Simulation summary

With DFT (r2SCAN), we obtain for Li₃Pt₂H₁₂ [P4̄m2] a computed band gap E_g of 0.00 eV.

Calculations on K₂PtI₅ [P4/m] with hybrid DFT (HSE06) yield a computed band gap E_g of 0.50 eV.

With hybrid DFT (HSE06), we obtain for ZrIrP [F-43m] a computed band gap E_g of 1.57 eV.

Calculations on LaFe₃CoB₄ [Pc] with DFT (r2SCAN) yield a computed band gap E_g of 0.00 eV.

Calculations on LiZnAl3P4 [P-43m] with r²SCANh yield a computed band gap E_g of 2.30 eV.

Calculations on LaAlH6 [R-3m] with hybrid DFT (HSE06) yield a computed band gap E_g of 3.36 eV.

With an optimally tuned hybrid with spin-orbit coupling, we obtain for Ba₃GeWO₈ [R3m] a computed band gap E_g of 5.96 eV.

Calculations on RbAu [Pm3̄m] with HSEsol yield a computed band gap E_g of 0.17 eV.

With hybrid DFT (HSE06), we obtain for RaBaPbTeO6 [R3] a computed band gap E_g of 3.12 eV.

Calculations on CsLi₃Hg₂S₄ [P3m1] with hybrid DFT (HSE06) yield a computed band gap E_g of 1.76 eV.

Calculations on Hf₇Sn₃O₂₀ [Pc] with r²SCANh yield a computed band gap E_g of 3.42 eV.

Calculations on pyrochlore Pr₂Tc₂O₇ with DFT (r2SCAN) (remark: 4f levels left out) yield a computed band gap E_g of 1.47 eV.

With hybrid DFT (HSE06), we obtain for Li₃TaO₄ [P2/c] a computed band gap E_g of 6.11 eV. Experimentally, Li3TaO4 (alloy, Fm-3m) has a band gap of 4.65 eV.

With DFT (r2SCAN), we obtain for CeVGe₃ [P6₃/mmc] a computed band gap E_g of 0.00 eV.

With an optimally tuned hybrid with spin-orbit coupling, we obtain for CsTaF6 [R-3] a computed band gap E_g of 11.56 eV.

With DFT (PBE), we obtain for Na₂Ba₂Te₃ [R3̄m] a computed band gap E_g of 2.17 eV.

With DFT (r2SCAN), we obtain for LaAuGa₃ [I4mm] a computed band gap E_g of 0.00 eV.

With hybrid DFT (HSE06), we obtain for BiSeI [Pnma] a computed band gap E_g of 2.17 eV. In experiments on BiSeI (Pnma), the band gap is 1.29 eV (powder, diffuse reflectance).

Calculations on CuInSnS₄ [Imma] with hybrid DFT (HSE06) yield a computed band gap E_g of 1.31 eV. Experimentally, CuInSnS4 (alloy, Fd-3m) has a band gap of 1.58 eV (80 K, photoluminescence).

With an optimally tuned hybrid with spin-orbit coupling, we obtain for LuCuS₂ [P3m1] a computed band gap E_g of 2.58 eV.

With DD-r²SCANH with spin-orbit coupling, we obtain for Tl₃TaS₄ [I4̄3m] a computed band gap E_g of 3.02 eV. When it is measured, the band gap is 2.6 eV.

Calculations on MgAl2H8 [P2] with r²SCAN+rVV10 yield a computed band gap E_g of 3.72 eV.

Calculations on cubic double perovskite Ba₂AgIO₆ with hybrid DFT (HSE06) yield a computed band gap E_g of 1.68 eV.

With hybrid DFT (HSE06), we obtain for K₃Li₂Be₆F₁₇ [R3] a computed band gap E_g of 9.57 eV.

With hybrid DFT (HSE06), we obtain for CuIn₃SnP₄ [R3m] a computed band gap E_g of 0.51 eV.

Calculations on Co3Hf3SbTe3 [R3m] with hybrid DFT (HSE06) yield a computed band gap E_g of 0.00 eV.

With PBE0, we obtain for TlZn2InF6 [Fm-3m] a computed band gap E_g of 4.58 eV.

With hybrid DFT (HSE06), we obtain for Be2PdS3 [P-4m2] a computed band gap E_g of 1.43 eV.

With hybrid DFT (HSE06), we obtain for ScTh₂PS₄ [Pbam] a computed band gap E_g of 0.00 eV.

With hybrid DFT (HSE06), we obtain for HfMoO₄(TeO₃) [P3m1] a computed band gap E_g of 4.91 eV.

With r²SCAN+rVV10, we obtain for RhPSe [Pca2₁] a computed band gap E_g of 1.28 eV.

Calculations on Pb2Mg5Se7 [R-3m] with DD-RSH-CAM with spin-orbit coupling yield a computed band gap E_g of 1.53 eV.